Calculated properties

compound; space group; case; method; result; experimental value
Li2ZrO3; Cmmm; (010) surface, 14.2 Å film; HSE06; computed VBM–CBM gap 5.25 eV; bulk Li2ZrO3 (C2/c): smallest direct gap = 5.5 eV (powder, UV-vis diffuse reflectance)
SrAg2GaSn; Imm2, #44; -; PET-OMAD-S (machine-learned potential); bulk modulus K 57 GPa; -
B7P4AsSb2; Cm; neutral P vacancy (site 2 of 4), 28-atom cell; HSE06; computed electronic gap between occupied and empty levels 0.000 eV; -
Ge3Si7C2; P3m1, #156; neutral Ge-site vacancy (next to 4 Si), 48-atom cell, from the pure elements; PBEsol; E_form 0.82 eV; -
TiNb2Ru4Al; R-3m, #166; Pb substituting for Al, 1 in 4; N12; energy of substitution 3.06 eV; -
GeSi2; I41/amd, #141; (110) surface plane, 12.4 Å film, hydrogen-capped; HSE12s; computed VBM–CBM gap 1.66 eV; -
D019 trititanium aluminide; -; (10-10) surface plane, 9.9 Å film; r2SCAN; "average nearest-neighbour interatomic distance 2.741 angstrom; slab thickness between the outermost nuclei 8.140 angstrom; shortest interatomic distance 2.683 angstrom"; -
Y4ZnC2Bi; P-6m2, #187; (11-20) surface plane, 5.4 Å film; PBEsol; computed VBM–CBM gap 0.00 eV; -